Relaxed structures from a DFT study of W on La's site in La2O3 (Ia-3)

They can include metastable forms and reference structures, such as a clean host or a free molecule. Learned potentials proposed many of the starting structures, and made any amorphous part.

A periodic cell (La31O48W, charge -1, atomic moments summing to 1.7 μB), relaxed in r2SCAN with forces of up to 0.17 eV/Å left:
80
Lattice="0 0 -11.3787 0 11.3787 0 11.3787 0 0" pbc="T T T"
La 8.521 2.522 -11.372
La 8.548 8.232 -11.377
La 5.658 0.029 -11.284
La 2.824 8.881 -11.349
O 4.395 1.747 -10.587
O 7.288 4.279 -10.239
O 1.553 7.158 -10.237
O 9.828 9.942 -10.221
O 10.225 1.605 -9.917
O 1.128 4.106 -9.92
O 6.802 7.38 -9.923
O 4.205 4.607 -9.796
O 9.908 6.865 -9.81
O 1.506 10.383 -9.819
O 7.187 1.154 -9.748
O 4.165 9.86 -9.623
La 5.667 2.852 -8.89
La 0.067 8.582 -8.801
La 2.485 5.681 -8.552
La 8.212 5.722 -8.534
La 8.88 11.364 -8.527
La 0.05 2.797 -8.228
La 5.639 8.57 -8.192
W 2.691 10.681 -8.227
O 1.755 0.796 -7.39
O 9.96 4.463 -7.346
O 4.185 6.873 -7.278
O 7.141 10.221 -7.288
O 6.933 4.195 -7.189
O 1.06 7.131 -7.16
O 10.152 9.741 -7.144
O 9.912 1.424 -6.871
O 4.861 1.931 -6.895
O 1.605 4.109 -6.878
O 4.074 10.075 -6.873
O 7.22 7.177 -6.848
La 2.74 8.245 -5.786
La 5.714 0.074 -5.729
La 2.944 2.47 -5.713
La 8.521 3.145 -5.74
La 11.376 5.625 -5.687
La 5.653 5.675 -5.723
La 8.509 8.846 -5.68
La 0.091 11.239 -5.728
O 7.319 1.468 -4.513
O 4.063 4.22 -4.518
O 9.777 7.106 -4.537
O 1.609 9.873 -4.43
O 1.179 1.537 -4.284
O 10.171 4.061 -4.255
O 4.53 7.305 -4.255
O 1.442 6.84 -4.156
O 6.856 9.818 -4.224
O 4.245 1.138 -4.052
O 7.131 4.517 -4.133
O 9.941 10.175 -4.104
La 5.692 2.845 -3.157
La 0 8.501 -3.165
La 3.175 5.736 -2.875
La 8.833 5.673 -2.855
La 2.527 11.375 -2.824
La 8.209 11.373 -2.837
La 11.376 2.833 -2.563
La 5.676 8.567 -2.522
O 9.922 1.172 -1.586
O 1.434 4.555 -1.649
O 7.143 6.868 -1.602
O 4.546 4.193 -1.508
O 10.196 7.262 -1.471
O 4.224 10.222 -1.497
O 6.861 1.565 -1.447
O 1.137 9.784 -1.426
O 1.577 1.492 -1.204
O 9.775 4.212 -1.186
O 4.094 7.201 -1.158
O 7.281 9.92 -1.154
La 0.005 0.046 -0.017
La 2.86 3.21 -0.044
La 5.673 5.73 -0.005
La 11.35 5.689 -0.001

A periodic cell (La31O48W, charge -3), relaxed in r2SCAN with forces of up to 0.27 eV/Å left:
80
Lattice="0 0 -11.3787 0 11.3787 0 11.3787 0 0" pbc="T T T"
La 0.083 0.151 -11.291
La 5.632 5.688 -11.335
La 8.496 8.237 -11.343
La 5.652 11.319 -11.321
La 2.682 3.063 -11.248
O 7.215 4.231 -10.228
O 1.577 7.216 -10.237
O 4.805 9.459 -10.171
O 9.811 9.943 -10.197
O 3.952 1.222 -10.006
O 10.033 1.73 -9.972
O 1.025 4.261 -9.946
O 6.906 7.214 -9.885
O 7.085 1.157 -9.797
O 4.167 4.506 -9.78
O 9.936 6.906 -9.787
O 1.633 10.263 -9.729
W 2.33 0.588 -9.084
La 0.013 8.576 -8.878
La 5.628 2.812 -8.828
La 8.872 0.038 -8.568
La 2.462 5.688 -8.545
La 8.215 5.678 -8.542
La 0.137 2.717 -8.339
La 5.654 8.568 -8.179
O 1.748 0.954 -7.254
O 4.199 6.789 -7.298
O 7.189 10.252 -7.31
O 6.892 4.122 -7.196
O 9.896 4.58 -7.237
O 1.128 7.282 -7.166
O 10.217 9.767 -7.164
O 9.836 1.433 -6.864
O 4.801 1.881 -6.902
O 1.606 4.236 -6.836
O 7.267 7.149 -6.833
O 4.368 9.677 -6.507
La 5.675 0.017 -5.728
La 2.89 2.51 -5.723
La 8.56 3.164 -5.733
La 5.672 5.651 -5.721
La 11.365 5.67 -5.721
La 2.865 8.175 -5.67
La 8.528 8.878 -5.707
La 0.041 11.348 -5.74
O 7.338 1.462 -4.493
O 4.092 4.212 -4.504
O 9.784 7.177 -4.534
O 1.571 9.878 -4.529
O 1.12 1.579 -4.306
O 10.185 4.131 -4.247
O 4.549 7.2 -4.2
O 6.906 9.778 -4.197
O 4.222 1.15 -4.077
O 7.145 4.532 -4.131
O 1.444 6.829 -4.056
O 9.949 10.241 -4.138
La 5.682 2.818 -3.167
La 0.001 8.558 -3.157
La 2.498 0.005 -2.882
La 8.826 5.728 -2.869
La 8.224 0.003 -2.829
La 3.169 5.636 -2.808
La 11.357 2.86 -2.562
La 5.678 8.543 -2.53
O 9.898 1.248 -1.624
O 1.422 4.528 -1.567
O 7.114 6.862 -1.575
O 4.217 10.233 -1.628
O 6.811 1.533 -1.473
O 4.579 4.094 -1.454
O 10.154 7.335 -1.475
O 1.173 9.818 -1.457
O 1.574 1.521 -1.348
O 9.746 4.293 -1.2
O 4.065 7.141 -1.18
O 7.262 9.92 -1.148
La 8.46 2.559 -0.043
La 11.359 5.749 -0.042
La 2.891 8.876 -0.005

A periodic cell (La31O48W, charge -3, atomic moments summing to 1.3 μB), relaxed in r2SCAN:
80
Lattice="0 0 -11.3787 0 11.3787 0 11.3787 0 0" pbc="T T T"
La 0.057 0.122 -11.313
La 2.757 3.045 -11.327
La 5.651 5.702 -11.344
La 8.5 8.249 -11.349
O 7.24 4.242 -10.215
O 1.585 7.205 -10.227
O 4.774 9.486 -10.176
O 9.823 9.949 -10.188
O 1.022 4.249 -9.954
O 3.955 1.232 -9.947
O 10.064 1.67 -9.936
O 6.914 7.233 -9.885
O 7.085 1.174 -9.807
O 4.18 4.497 -9.802
O 9.941 6.907 -9.786
O 1.604 10.295 -9.718
W 2.373 0.599 -9.053
La 0.024 8.564 -8.87
La 5.648 2.826 -8.827
La 8.846 0.031 -8.557
La 2.481 5.67 -8.555
La 8.217 5.694 -8.534
La 0.099 2.781 -8.331
La 5.641 8.577 -8.202
O 1.625 0.962 -7.308
O 9.924 4.548 -7.271
O 4.202 6.779 -7.302
O 7.194 10.233 -7.314
O 6.897 4.124 -7.185
O 1.13 7.269 -7.166
O 10.236 9.791 -7.165
O 9.838 1.446 -6.864
O 4.778 1.876 -6.935
O 1.578 4.218 -6.852
O 7.27 7.143 -6.824
O 4.365 9.672 -6.526
La 5.674 0.011 -5.744
La 2.903 2.507 -5.73
La 8.534 3.157 -5.709
La 5.673 5.644 -5.703
La 11.362 5.678 -5.714
La 2.866 8.191 -5.671
La 8.529 8.868 -5.71
La 0.034 11.348 -5.69
O 7.321 1.459 -4.495
O 4.074 4.194 -4.503
O 9.787 7.17 -4.531
O 1.586 9.899 -4.516
O 1.134 1.604 -4.293
O 10.174 4.134 -4.253
O 4.208 1.118 -4.168
O 4.543 7.197 -4.215
O 6.912 9.772 -4.219
O 7.129 4.527 -4.11
O 1.439 6.834 -4.066
O 9.954 10.229 -4.128
La 0.023 8.566 -3.151
La 5.617 2.764 -3.101
La 8.816 5.716 -2.863
La 8.223 0.003 -2.835
La 2.554 0.066 -2.809
La 3.174 5.649 -2.816
La 11.342 2.862 -2.552
La 5.688 8.525 -2.545
O 4.217 10.135 -1.669
O 9.899 1.219 -1.599
O 1.443 4.518 -1.572
O 7.136 6.862 -1.561
O 6.897 1.559 -1.474
O 10.164 7.338 -1.475
O 4.575 4.17 -1.447
O 1.17 9.836 -1.433
O 1.459 1.528 -1.279
O 9.758 4.288 -1.19
O 4.074 7.134 -1.175
O 7.262 9.923 -1.173
La 8.48 2.555 -0.026
La 11.37 5.745 -0.041
La 2.904 8.863 -0.009
La 5.609 11.367 -0.021

A periodic cell (La31O48W, charge -2, atomic moments summing to 0.9 μB), relaxed in r2SCAN with forces of up to 0.17 eV/Å left:
80
Lattice="0 0 -11.3787 0 11.3787 0 11.3787 0 0" pbc="T T T"
La 0.06 0.121 -11.33
La 2.695 3.117 -11.272
La 5.638 5.695 -11.337
La 8.497 8.238 -11.342
La 5.668 11.308 -11.336
O 7.22 4.224 -10.228
O 1.581 7.224 -10.23
O 4.804 9.467 -10.168
O 9.831 9.956 -10.195
O 3.955 1.231 -10.066
O 10.072 1.677 -9.95
O 1.02 4.269 -9.944
O 6.908 7.212 -9.885
O 7.091 1.156 -9.795
O 4.166 4.499 -9.789
O 9.938 6.914 -9.78
O 1.615 10.308 -9.74
W 2.391 0.615 -9.075
La 0.026 8.571 -8.871
La 5.641 2.817 -8.824
La 8.855 0.034 -8.551
La 2.473 5.696 -8.541
La 8.214 5.678 -8.545
La 0.091 2.788 -8.319
La 5.646 8.564 -8.177
O 1.648 0.966 -7.317
O 9.925 4.548 -7.267
O 4.199 6.788 -7.292
O 7.187 10.24 -7.307
O 6.892 4.114 -7.194
O 1.126 7.272 -7.165
O 10.228 9.792 -7.169
O 9.85 1.444 -6.868
O 4.761 1.855 -6.932
O 1.591 4.22 -6.845
O 7.274 7.144 -6.837
O 4.36 9.684 -6.512
La 5.675 0.01 -5.731
La 2.899 2.511 -5.721
La 8.554 3.158 -5.727
La 5.676 5.658 -5.715
La 11.369 5.673 -5.709
La 2.861 8.183 -5.672
La 8.527 8.872 -5.704
La 0.022 11.344 -5.706
O 7.334 1.464 -4.493
O 4.086 4.203 -4.513
O 9.788 7.17 -4.536
O 1.569 9.888 -4.521
O 1.131 1.584 -4.303
O 10.185 4.125 -4.246
O 4.541 7.2 -4.202
O 6.907 9.779 -4.2
O 4.222 1.153 -4.085
O 7.139 4.523 -4.125
O 1.441 6.827 -4.054
O 9.946 10.237 -4.132
La 5.678 2.817 -3.163
La -0.001 8.552 -3.154
La 2.506 0.006 -2.874
La 8.821 5.722 -2.867
La 8.219 0 -2.833
La 3.167 5.637 -2.818
La 11.364 2.864 -2.557
La 5.683 8.532 -2.536
O 9.913 1.228 -1.611
O 1.427 4.527 -1.557
O 7.117 6.857 -1.568
O 4.223 10.231 -1.629
O 6.821 1.546 -1.464
O 10.15 7.334 -1.473
O 1.171 9.819 -1.451
O 4.542 4.073 -1.433
O 1.578 1.513 -1.304
O 9.754 4.281 -1.196
O 4.064 7.14 -1.184
O 7.268 9.923 -1.146
La 8.477 2.551 -0.027
La 11.356 5.761 -0.041
La 2.901 8.873 -0.001

A periodic cell (La31O48W, charge -2, atomic moments summing to 2.1 μB), relaxed in r2SCAN with forces of up to 0.12 eV/Å left:
80
Lattice="0 0 -11.3787 0 11.3787 0 11.3787 0 0" pbc="T T T"
La 8.529 2.535 -11.371
La 11.332 5.71 -11.372
La 8.483 8.277 -11.312
La 2.826 8.883 -11.347
La 5.708 11.368 -11.246
O 4.386 1.72 -10.554
O 7.287 4.263 -10.249
O 1.556 7.153 -10.241
O 9.905 9.931 -10.247
O 10.232 1.596 -9.93
O 1.115 4.096 -9.923
O 6.775 7.237 -9.9
O 4.186 4.587 -9.806
O 9.898 6.87 -9.787
O 1.501 10.397 -9.82
O 7.208 1.245 -9.742
O 4.112 9.843 -9.601
La 5.661 2.849 -8.888
La 0.075 8.59 -8.811
La 2.484 5.675 -8.555
La 8.821 11.311 -8.58
La 8.198 5.711 -8.544
La 0.033 2.776 -8.228
La 5.712 8.641 -8.248
W 2.687 10.675 -8.227
O 1.755 0.806 -7.397
O 9.96 4.452 -7.34
O 4.186 6.862 -7.297
O 6.926 4.198 -7.18
O 1.063 7.124 -7.16
O 10.14 9.719 -7.156
O 7.159 10.26 -7.176
O 9.903 1.42 -6.864
O 4.85 1.937 -6.884
O 1.598 4.103 -6.875
O 7.242 7.193 -6.855
O 4.078 10.093 -6.875
La 2.761 8.248 -5.815
La 0.086 11.228 -5.754
La 5.711 0.077 -5.709
La 2.937 2.477 -5.709
La 8.519 3.141 -5.746
La 11.373 5.621 -5.691
La 5.654 5.702 -5.741
La 8.501 8.856 -5.665
O 7.311 1.484 -4.504
O 4.064 4.23 -4.527
O 9.785 7.105 -4.53
O 1.618 9.87 -4.436
O 1.175 1.532 -4.289
O 10.171 4.063 -4.255
O 4.529 7.309 -4.259
O 1.441 6.839 -4.161
O 6.846 9.827 -4.212
O 7.129 4.53 -4.127
O 9.951 10.181 -4.111
O 4.24 1.15 -4.04
La 11.375 8.505 -3.159
La 5.694 2.849 -3.149
La 3.17 5.735 -2.88
La 8.219 0.002 -2.84
La 8.827 5.694 -2.842
La 2.535 11.371 -2.823
La 0.007 2.843 -2.569
La 5.681 8.569 -2.525
O 9.939 1.187 -1.599
O 1.431 4.566 -1.645
O 7.126 6.868 -1.593
O 4.527 4.172 -1.515
O 10.196 7.275 -1.466
O 4.233 10.205 -1.489
O 6.887 1.577 -1.446
O 1.155 9.783 -1.437
O 1.583 1.491 -1.217
O 9.781 4.228 -1.192
O 4.085 7.19 -1.161
O 7.302 9.919 -1.232
La 0.009 0.043 -0.022
La 2.863 3.184 -0.04
La 5.673 5.705 -0.003

A periodic cell (La31O48W, atomic moments summing to 0.8 μB), relaxed in r2SCAN with forces of up to 0.18 eV/Å left:
80
Lattice="0 0 -11.3787 0 11.3787 0 11.3787 0 0" pbc="T T T"
La 0.08 0.134 -11.354
La 5.654 5.718 -11.357
La 2.934 8.919 -11.363
La 5.733 11.287 -11.36
La 2.735 3.184 -11.327
La 8.516 8.237 -11.332
O 3.943 1.238 -10.165
O 7.212 4.205 -10.217
O 1.603 7.274 -10.193
O 4.849 9.473 -10.174
O 9.904 9.964 -10.211
O 10.163 1.65 -9.927
O 1.059 4.234 -9.926
O 6.922 7.188 -9.888
O 7.119 1.172 -9.787
O 4.179 4.487 -9.802
O 9.955 6.92 -9.73
O 1.736 10.605 -9.671
La 5.659 2.843 -8.879
W 2.762 0.665 -8.786
La 0.045 8.59 -8.847
La 8.878 0.015 -8.548
La 2.481 5.704 -8.524
La 8.208 5.678 -8.542
La 0.026 2.844 -8.264
La 5.662 8.538 -8.185
O 4.152 1.507 -7.462
O 1.501 0.941 -7.38
O 9.91 4.504 -7.284
O 4.196 6.779 -7.285
O 7.187 10.231 -7.32
O 6.793 3.997 -7.158
O 1.123 7.273 -7.157
O 10.221 9.787 -7.155
O 9.839 1.449 -6.858
O 1.546 4.204 -6.85
O 7.282 7.104 -6.839
O 4.389 9.644 -6.487
La 5.668 11.344 -5.771
La 2.829 2.52 -5.71
La 8.545 3.152 -5.688
La 5.668 5.664 -5.696
La 11.343 5.701 -5.693
La 2.854 8.18 -5.655
La 8.517 8.851 -5.705
La 11.355 11.324 -5.662
O 7.282 1.468 -4.537
O 4.075 4.18 -4.546
O 9.777 7.169 -4.506
O 1.564 9.9 -4.498
O 1.141 1.602 -4.295
O 4.22 1.179 -4.199
O 10.193 4.123 -4.226
O 4.538 7.191 -4.191
O 6.863 9.821 -4.247
O 7.133 4.517 -4.101
O 1.427 6.824 -4.055
O 9.923 10.213 -4.114
La 5.678 2.822 -3.17
La 0.001 8.543 -3.13
La 2.527 0.007 -2.878
La 8.208 0.015 -2.862
La 3.166 5.666 -2.826
La 8.824 5.707 -2.837
La 11.364 2.88 -2.535
La 5.681 8.538 -2.546
O 9.942 1.197 -1.587
O 7.124 6.873 -1.564
O 4.246 10.259 -1.638
O 6.847 1.563 -1.469
O 1.441 4.538 -1.538
O 4.5 4.076 -1.437
O 10.164 7.324 -1.441
O 1.17 9.856 -1.411
O 1.611 1.516 -1.252
O 9.78 4.272 -1.157
O 4.062 7.17 -1.175
O 7.307 9.926 -1.176
La 8.505 2.541 -0.024
La 11.369 5.773 -0.011

A periodic cell (La31O48W, charge +2, atomic moments summing to 0.9 μB), relaxed in r2SCAN with forces of up to 0.28 eV/Å left:
80
Lattice="0 0 -11.3787 0 11.3787 0 11.3787 0 0" pbc="T T T"
La 0.045 0.075 -11.355
La 2.786 3.18 -11.372
La 8.545 8.229 -11.36
La 5.704 11.376 -11.366
La 2.89 8.911 -11.335
O 7.254 4.228 -10.203
O 1.597 7.21 -10.192
O 9.894 9.947 -10.212
O 3.684 1.238 -9.887
O 10.206 1.607 -9.913
O 1.135 4.135 -9.934
O 6.8 7.321 -9.913
O 7.116 1.177 -9.795
O 4.202 4.457 -9.792
O 9.916 6.889 -9.767
O 4.486 9.987 -9.809
O 1.753 10.412 -9.542
La 5.662 2.821 -8.828
La 0.034 8.547 -8.847
La 2.515 5.686 -8.537
La 8.2 5.689 -8.535
W 3.154 11.374 -8.539
La 8.873 11.373 -8.545
La 5.667 8.557 -8.259
La 0.041 2.824 -8.235
O 1.756 0.965 -7.539
O 4.479 1.376 -7.28
O 9.915 4.478 -7.31
O 4.204 6.921 -7.29
O 7.114 10.202 -7.283
O 6.801 4.045 -7.169
O 10.21 9.773 -7.168
O 3.675 10.126 -7.197
O 1.135 7.242 -7.147
O 9.893 1.425 -6.873
O 1.591 4.167 -6.882
O 7.248 7.147 -6.869
La 2.893 2.468 -5.75
La 8.542 3.142 -5.715
La 5.673 5.693 -5.704
La 11.363 5.66 -5.694
La 2.782 8.188 -5.699
La 8.532 8.843 -5.7
La 0.041 11.298 -5.716
La 5.698 11.375 -5.708
O 7.243 1.417 -4.594
O 4.09 4.202 -4.559
O 9.8 7.149 -4.517
O 1.609 9.893 -4.499
O 1.189 1.564 -4.326
O 4.235 1.139 -4.163
O 10.194 4.084 -4.243
O 4.503 7.288 -4.245
O 6.847 9.793 -4.228
O 7.145 4.512 -4.135
O 1.465 6.851 -4.137
O 9.953 10.229 -4.134
La 5.677 2.846 -3.193
La 0.006 8.527 -3.149
La 3.166 5.69 -2.851
La 2.533 11.372 -2.852
La 8.839 5.686 -2.844
La 8.212 11.376 -2.85
La 0.004 2.843 -2.554
La 5.668 8.533 -2.511
O 9.955 1.142 -1.563
O 1.469 4.517 -1.563
O 7.14 6.869 -1.567
O 6.845 1.579 -1.476
O 4.498 4.082 -1.46
O 10.194 7.294 -1.457
O 4.237 10.24 -1.536
O 1.183 9.812 -1.376
O 1.611 1.479 -1.203
O 9.81 4.224 -1.177
O 4.093 7.171 -1.137
O 7.245 9.952 -1.112
La 8.526 2.532 -0.008
La 5.679 5.669 -0.003
La 11.371 5.723 -0.011

A periodic cell (La31O48W, charge -2, atomic moments summing to 2.5 μB), relaxed in r2SCAN with forces of up to 0.19 eV/Å left:
80
Lattice="0 0 -11.3787 0 11.3787 0 11.3787 0 0" pbc="T T T"
La 5.665 5.732 -11.36
La 8.545 8.227 -11.36
La 5.682 11.375 -11.364
La 0.035 0.054 -11.337
La 2.896 8.909 -11.329
O 4.359 1.693 -10.576
O 7.265 4.238 -10.258
O 1.595 7.197 -10.209
O 4.797 9.526 -10.155
O 9.837 9.935 -10.208
O 10.182 1.609 -9.927
O 1.125 4.134 -9.938
O 6.905 7.251 -9.896
O 7.178 1.143 -9.789
O 4.192 4.583 -9.791
O 9.938 6.853 -9.801
O 1.54 10.433 -9.675
La 5.649 2.811 -8.913
La 0.064 8.592 -8.782
La 2.474 5.681 -8.536
La 8.208 5.694 -8.546
La 8.844 11.367 -8.529
La 11.368 2.831 -8.246
La 5.669 8.549 -8.25
W 2.505 10.778 -7.877
O 1.454 1.103 -7.561
O 9.912 4.506 -7.273
O 4.17 6.865 -7.294
O 7.115 10.222 -7.284
O 6.895 4.162 -7.197
O 10.097 9.727 -7.15
O 1.058 7.146 -7.134
O 4.062 9.983 -6.969
O 9.807 1.431 -6.872
O 4.788 1.869 -6.948
O 1.572 4.163 -6.866
O 7.235 7.148 -6.851
La 2.875 2.457 -5.761
La 0.067 11.257 -5.76
La 5.665 0.054 -5.742
La 8.496 3.148 -5.735
La 11.354 5.626 -5.669
La 5.636 5.671 -5.75
La 2.723 8.215 -5.736
La 8.486 8.839 -5.683
O 7.261 1.457 -4.559
O 4.043 4.215 -4.551
O 9.756 7.112 -4.507
O 1.569 9.843 -4.383
O 1.147 1.551 -4.289
O 4.532 7.292 -4.254
O 10.152 4.062 -4.228
O 6.824 9.816 -4.242
O 4.214 1.148 -4.075
O 7.11 4.529 -4.132
O 1.419 6.843 -4.123
O 9.922 10.173 -4.119
La 5.66 2.839 -3.188
La 11.354 8.525 -3.14
La 8.218 0.006 -2.874
La 3.162 5.717 -2.878
La 8.819 5.672 -2.84
La 2.497 11.377 -2.838
La 11.374 2.835 -2.549
La 5.672 8.566 -2.526
O 9.942 1.158 -1.585
O 1.437 4.556 -1.641
O 7.127 6.859 -1.581
O 4.208 10.235 -1.62
O 6.899 1.601 -1.52
O 4.54 4.184 -1.506
O 10.177 7.266 -1.456
O 1.127 9.803 -1.381
O 1.569 1.497 -1.193
O 9.791 4.226 -1.172
O 4.061 7.186 -1.179
O 7.337 9.916 -1.22
La 8.519 2.517 -0.016
La 2.86 3.192 -0.033
La 11.372 5.721 -0.003

A periodic cell (La31O48W, charge -2, atomic moments summing to 2 μB), relaxed in r2SCAN:
80
Lattice="0 0 -11.3787 0 11.3787 0 11.3787 0 0" pbc="T T T"
La 8.509 2.496 -11.377
La 0 5.724 -11.361
La 5.667 5.686 -11.352
La 0.04 0.077 -11.302
La 8.544 8.223 -11.337
La 2.935 8.875 -11.326
O 4.379 1.687 -10.606
O 7.21 4.15 -10.21
O 1.6 7.208 -10.176
O 4.851 9.461 -10.205
O 9.885 9.941 -10.186
O 7.182 1.09 -9.857
O 10.193 1.616 -9.887
O 1.124 4.154 -9.913
O 6.917 7.185 -9.905
O 9.937 6.849 -9.755
O 4.198 4.548 -9.75
O 1.753 10.346 -9.409
La 5.637 2.677 -8.864
La 0.042 8.581 -8.771
La 8.168 5.646 -8.532
La 2.496 5.683 -8.508
La 8.806 0.05 -8.446
La 5.693 8.52 -8.263
La 11.348 2.883 -8.209
W 2.681 11.112 -7.874
O 1.461 1.236 -7.456
O 4.173 6.885 -7.277
O 7.15 10.125 -7.281
O 4.128 1.27 -7.224
O 6.731 4.134 -7.163
O 9.86 4.512 -7.248
O 1.089 7.214 -7.114
O 10.152 9.76 -7.131
O 4.096 9.937 -7.079
O 9.89 1.447 -6.814
O 1.545 4.228 -6.821
O 7.273 7.112 -6.845
La 5.709 0.052 -5.801
La 8.439 3.093 -5.753
La 2.757 8.3 -5.754
La 0.115 11.272 -5.762
La 2.813 2.495 -5.684
La 5.648 5.706 -5.704
La 8.517 8.833 -5.678
La 11.334 5.662 -5.644
O 4.074 4.228 -4.553
O 7.251 1.455 -4.484
O 9.77 7.129 -4.468
O 6.854 9.806 -4.252
O 1.591 9.865 -4.343
O 1.157 1.572 -4.247
O 10.171 4.066 -4.206
O 4.504 7.325 -4.249
O 4.233 1.199 -4.11
O 7.119 4.527 -4.113
O 1.426 6.869 -4.112
O 9.952 10.176 -4.111
La 5.68 2.839 -3.156
La 11.371 8.542 -3.105
La 3.158 5.726 -2.873
La 8.239 11.369 -2.869
La 2.533 0.01 -2.815
La 8.828 5.657 -2.829
La 11.365 2.841 -2.524
La 5.691 8.546 -2.536
O 1.432 4.561 -1.627
O 7.135 6.838 -1.562
O 4.225 10.213 -1.64
O 9.977 1.115 -1.521
O 6.917 1.58 -1.512
O 4.521 4.173 -1.49
O 10.183 7.273 -1.42
O 1.151 9.831 -1.316
O 1.577 1.497 -1.157
O 4.065 7.165 -1.172
O 7.35 9.891 -1.229
O 9.791 4.224 -1.14
La 2.864 3.2 -0.001
La 5.695 11.351 -0.005

A periodic cell (La31O48W, charge -1, atomic moments summing to 1.7 μB), relaxed in r2SCAN with forces of up to 0.21 eV/Å left:
80
Lattice="0 0 -11.3787 0 11.3787 0 11.3787 0 0" pbc="T T T"
La 0.023 0.121 -11.377
La 2.729 3.146 -11.335
La 5.651 5.694 -11.335
La 8.499 8.225 -11.349
La 5.67 11.302 -11.338
O 7.231 4.226 -10.223
O 1.573 7.215 -10.23
O 4.77 9.487 -10.164
O 9.853 9.951 -10.214
O 3.929 1.284 -10.025
O 10.098 1.664 -9.947
O 1.074 4.218 -9.946
O 6.898 7.214 -9.889
O 7.099 1.151 -9.8
O 4.166 4.467 -9.781
O 9.935 6.897 -9.777
O 1.618 10.312 -9.723
W 2.418 0.528 -9.057
La 0.007 8.54 -8.864
La 5.666 2.82 -8.811
La 8.86 0.022 -8.556
La 2.485 5.702 -8.542
La 8.202 5.69 -8.536
La 0.022 2.839 -8.294
La 5.644 8.578 -8.177
O 1.641 1.073 -7.373
O 9.933 4.532 -7.282
O 4.203 6.796 -7.295
O 7.19 10.248 -7.306
O 6.898 4.119 -7.183
O 1.119 7.263 -7.167
O 10.232 9.793 -7.178
O 9.863 1.454 -6.88
O 4.733 1.862 -6.935
O 1.589 4.206 -6.878
O 7.272 7.152 -6.835
O 4.357 9.691 -6.51
La 5.671 0.015 -5.734
La 2.901 2.53 -5.693
La 8.544 3.158 -5.713
La 5.681 5.668 -5.71
La 11.372 5.681 -5.701
La 2.861 8.186 -5.677
La 8.523 8.878 -5.705
La 0.016 11.336 -5.704
O 7.33 1.47 -4.49
O 4.09 4.216 -4.506
O 9.79 7.169 -4.538
O 1.566 9.894 -4.521
O 1.128 1.574 -4.302
O 10.191 4.122 -4.248
O 4.539 7.209 -4.201
O 6.907 9.783 -4.197
O 4.221 1.161 -4.077
O 7.143 4.523 -4.12
O 1.439 6.826 -4.058
O 9.95 10.247 -4.134
La 5.682 2.822 -3.161
La 11.372 8.542 -3.16
La 2.512 0.003 -2.872
La 8.828 5.717 -2.865
La 8.205 -0.001 -2.84
La 3.17 5.653 -2.83
La 11.361 2.864 -2.562
La 5.69 8.531 -2.538
O 9.922 1.206 -1.599
O 1.434 4.522 -1.56
O 7.122 6.85 -1.565
O 4.22 10.224 -1.626
O 6.819 1.551 -1.457
O 10.163 7.317 -1.467
O 4.519 4.067 -1.424
O 1.149 9.829 -1.437
O 1.579 1.508 -1.282
O 9.76 4.265 -1.196
O 4.073 7.134 -1.18
O 7.266 9.924 -1.136
La 8.474 2.549 -0.021
La 11.35 5.739 -0.033
La 2.904 8.848 -0.024

A periodic cell (La31O48W, charge -3, atomic moments summing to 1.3 μB), relaxed in r2SCAN with forces of up to 0.12 eV/Å left:
80
Lattice="0 0 -11.3787 0 11.3787 0 11.3787 0 0" pbc="T T T"
La 8.528 2.533 -11.372
La 11.321 5.71 -11.363
La 8.491 8.278 -11.293
La 2.835 8.897 -11.296
La 5.701 11.362 -11.229
O 4.392 1.744 -10.564
O 1.545 7.124 -10.294
O 7.287 4.265 -10.247
O 9.914 9.934 -10.25
O 10.229 1.594 -9.937
O 1.116 4.086 -9.922
O 6.763 7.237 -9.895
O 4.183 4.601 -9.812
O 9.88 6.855 -9.797
O 1.528 10.479 -9.845
O 7.205 1.251 -9.734
O 4.183 9.944 -9.633
La 5.659 2.858 -8.887
La 0.148 8.636 -8.782
La 2.478 5.695 -8.563
La 8.818 11.296 -8.581
La 8.203 5.719 -8.535
La 0.051 2.747 -8.223
La 5.681 8.644 -8.25
W 2.654 10.623 -8.202
O 1.747 0.841 -7.384
O 9.959 4.435 -7.339
O 4.199 6.807 -7.284
O 6.929 4.195 -7.178
O 1.024 7.104 -7.164
O 10.109 9.714 -7.152
O 7.144 10.254 -7.181
O 9.886 1.413 -6.883
O 4.86 1.938 -6.885
O 1.603 4.107 -6.876
O 7.237 7.192 -6.851
O 4.083 10.106 -6.875
La 2.73 8.28 -5.875
La 8.523 3.128 -5.753
La 0.127 11.203 -5.795
La 5.709 0.072 -5.709
La 2.927 2.463 -5.723
La 11.371 5.609 -5.692
La 5.646 5.706 -5.733
La 8.501 8.852 -5.666
O 7.309 1.478 -4.508
O 4.061 4.228 -4.519
O 9.779 7.094 -4.528
O 1.622 9.863 -4.404
O 1.192 1.536 -4.275
O 10.165 4.052 -4.256
O 1.434 6.831 -4.171
O 4.546 7.307 -4.244
O 6.843 9.828 -4.208
O 7.13 4.52 -4.119
O 9.945 10.152 -4.092
O 4.244 1.144 -4.038
La 5.691 2.848 -3.151
La 0.004 8.5 -3.154
La 3.166 5.751 -2.887
La 8.824 5.69 -2.843
La 2.538 11.363 -2.816
La 8.225 11.375 -2.846
La 0.009 2.835 -2.577
La 5.674 8.572 -2.516
O 1.428 4.563 -1.653
O 9.937 1.187 -1.606
O 7.128 6.868 -1.591
O 6.892 1.584 -1.451
O 4.526 4.18 -1.519
O 10.187 7.274 -1.464
O 4.235 10.211 -1.48
O 1.163 9.774 -1.424
O 1.585 1.495 -1.218
O 9.771 4.222 -1.199
O 7.309 9.92 -1.227
O 4.088 7.198 -1.148
La 0.007 0.038 -0.029
La 2.857 3.195 -0.042
La 5.673 5.708 -0.007
